DFT results

| Crystal | Symmetry | Case | Functional | V/N [Å³ per atom] | experimental value |
|---|---|---|---|---|---|
| ditantalum boride (Ta2B) | I4/mcm | (001) in-plane biaxial strain of +3% | r²SCAN | 14.2 | unstrained Ta2B (I4/mcm): volume = 13.56 Å³/atom (diffraction) |
| Ag3PSe4 | Pmn21 | - | AM05 | 23.6 | - |
| Pt3Ge | I4/mcm | at 9 GPa | r²SCAN | 14.8 | - |
| open-framework silicon (Si24) | - | +0.8% [001] uniaxial strain | r²SCAN | 21.8 | unstrained Si (Fd-3m): volume = 20.02 Å³/atom (300 K, diffraction) |
| Pb4CdTe5 | C2/m | - | MACE-MPA-0 (machine-learned potential) | 33.9 | - |
| Nb3Ni4 | I4/mmm | -0.75% biaxial strain in the (110) plane | PBEsol | 13.4 | - |
| BeMg3S4 | P-43m | - | HSE06 | 20.3 | - |
| CdMgSTe | I-4m2 | at 2 GPa | r²SCAN | 22.7 | - |
| SrCaGe4O10 | P1 | - | MACE-MPA-0 (machine-learned potential) | 12.2 | - |
| Cu6ZnO8 | Fm-3m | -0.5% [111] uniaxial strain | r²SCAN | 12.2 | - |
| La3Ni2O6 | I4/mmm | at 8 GPa | MACE-MPA-0 (machine-learned potential) | 13.6 | La3Ni2O6 (I4/mmm) at ambient pressure: volume = 13.83 Å³/atom (298 K, diffraction) |
| WMoAs2Br2 | P3m1 | +2% biaxial strain in the (0001) plane | LDA | 19.8 | - |